ordered Ga0.75Al0.25As in P3m1, #156, (11-20) surface, 10.0 Å film by HSE06+D3(BJ) => electron affinity (EA) 3.7 eV
ZrRuNiSi2 in I-4m2, #119, V_Si[0] center, 25-atom cell, from the pure elements by PET-OMat-S (machine-learned potential) => formation energy 2.9 eV
ScZr3Si4 in Imm2, #44, (100) surface, 7.6 Å film by DFT-PBE => mean NN distance 2.572 Å, vertical distance between the film's topmost and bottommost nuclei 6.038 Å, shortest interatomic distance d_min 2.391 Å
TiSnS4 in P2/m, #10, 2D sheet, 1 layer by vdW-DF => ionization potential (IP) 6.5 eV
PbCdSe2 in Pmn21 by DFT-PBE (remark: doubtful: it includes the strain energy of another functional's geometry) => ΔHf -0.5 eV/atom
Al2Cu in P-3m1, #164, (0001) surface, 6.2 Å film by DFT-PBEsol (remark: doubtful: it includes the strain energy of another functional's geometry) => specific surface energy 1.3 J/m²
MgZn2Te3 in P3m1, #156, (11-20) surface, 8.7 Å film by DFT-r2SCAN => mean NN distance 2.630 Å, vertical distance between the film's topmost and bottommost nuclei 7.330 Å, shortest interatomic distance d_min 2.582 Å
FePb2TaO6 in Fm-3m, #225, Mg_Fe center, 1 in 4 by WC (remark: doubtful: it includes the strain energy of another functional's geometry) => ΔE_sub -1.7 eV
InBAlAs3 in Imm2, #44, (100) surface, 3.8 Å film by DFT-r2SCAN => electron affinity (EA) 3.8 eV
BaPbAlTaO6 in F-43m, #216 by revPBE => V/N 13 A^3/atom
HfVNiSi2 in I-4m2, #119, (100) surface, 5.6 Å film by MACE-MPA-0 (machine-learned potential) => specific surface energy 2.1 J/m²
Ga5PAs4 in R3m, (11-20) surface, 8.1 Å film by DFT-PBE => specific surface energy 0.6 J/m²
silicon dioxide in Pna21, #33 by SevenNet-0 (machine-learned potential) => V/N 16 A^3/atom; vs measured: SiO2 (P3121): volume 12.56 Å³/atom (diffraction)
ReMoS2Se2 in C2/m, #12, 2D sheet, 2 layers by optB86b-vdW => calculated electronic band gap 0.0 eV
NiTeSe in P3m1, #156, Se_Te[0] center, 27-atom cell, from the pure elements by PET-OMat-S (machine-learned potential) => formation energy -0.1 eV
Mn3CoIr2Ge6 in Cmmm, #65 by MACE-MPA-0 (machine-learned potential) => bulk modulus B 139 GPa
Al3PAsSb in Cm, #8 by DFT-PBEsol => ΔHf -0.3 eV/atom
ZrMo3Te8 in Pm, #6 by DFT-PBEsol (remark: doubtful: it includes the strain energy of another functional's geometry) => ΔHf -0.3 eV/atom
ordered Sn0.25Si0.75C in P-43m, #215, P_Sn center, 1 in 4 by DFT-r2SCAN (remark: doubtful) => cell spin magnetic moment 0.399 μ_B, largest atomic spin magnetic moment 0.014 μ_B
Fe2Pd3Pt3 in Fmm2 by DFT-r2SCAN (remark: doubtful: it includes the strain energy of another functional's geometry) => ΔH_mix relative to FePd3 (Pmmm) and FePt3 (Pmmm) -41.62 meV per atom
InGaAs2 in P1, neutral As vacancy (site 3 of 6), 24-atom cell, from the pure elements by DFT-PBEsol => formation energy 2.5 eV
KScSTe in R3m, #160, (11-20) surface, 8.1 Å film by PET-OMat-S (machine-learned potential) => specific surface energy 0.3 J/m²
ordered InP0.2As0.8 in R3m, #160, (11-20) surface, 8.7 Å film by SevenNet-l3i5 (machine-learned potential) => specific surface energy 0.4 J/m²
ScAlO3 in R3m, (11-20) surface, 11.2 Å film by DFT-PBE => ionization potential (IP) 6.4 eV
CdPb in P-6m2, #187, (11-20) surface, 6.8 Å film by DFT-PBE => electron work function 3.6 eV
InSbSeTe2 in R3m, sheet, 3 layers by DFT (LDA) => cleavage energy Ecl 0.3 J/m²
Hf3NbO8 in Pmm2, neutral O vacancy (site 4 of 6), 24-atom cell by DFT-PBEsol => largest atomic shift in the host crystal 0.274 Å
ordered In0.5Ga0.5Se in P63mc, #186, 2D sheet, 2 layers by PBE+D3(BJ) (remark: doubtful) => electron affinity (EA) 4.3 eV
ordered ZnS0.75Se0.25 in Cm, #8, (010) surface, 7.8 Å film by DFT (LDA) => electron affinity (EA) 3.8 eV
LaFe2P2 in I4/mmm, #139 by DFT-PBEsol => ΔHf -1.1 eV/atom
CaMgSi in Pnma, (001) surface, 4.1 Å film by DFT-PBEsol => specific surface energy 0.8 J/m²
Ta2CS in R-3m, #166, (11-20) surface, 8.1 Å film by DFT-PBEsol => calculated electronic band gap 0.0 eV